First-principles data

ZrTeS2 (Pm, No. 6) | LDA | volume: 22.2 Å^3/atom
In3Bi3Te2Se4 (P1, No. 1) | r²SCAN | volume: 32.4 Å^3/atom
Y2Ge3N4O3 (P-42_1m, No. 113) | MACE-MPA-0 (machine-learned potential) | volume: 13.4 Å^3/atom
Nb6AsPS12 (Pm, No. 6) | PET-MAD-S 1.6 (machine-learned potential) | volume: 18.7 Å^3/atom
NaAgPbSe2 (P2/c) | GGA-PBEsol | volume: 26.6 Å^3/atom
diyttrium carbide (Y2C) (P-3m1, No. 164) | GGA-PBEsol | volume: 22.5 Å^3/atom [experimental value: Y2C (R-3m): volume = 22.71 Å³/atom (diffraction)]
Mg3HfAu4 (P4/mmm) | GGA-PBEsol | volume: 17.7 Å^3/atom
Tl2Cu2HfSe4 (C2/m, No. 12) | HSE | volume: 23.9 Å^3/atom
indium phosphide (InP) (P4_2/mnm, No. 136) | r²SCAN | volume: 27.1 Å^3/atom [experimental value: InP (F-43m): volume = 25.41 Å³/atom (diffraction)]
Zr3SiS8 (P-3m1) | rVV10 | volume: 22.0 Å^3/atom
W6PdIr (Pm-3, No. 200) | LAK | volume: 15.8 Å^3/atom
K2LiAgSe2 (P-4m2, No. 115) | LDA | volume: 23.2 Å^3/atom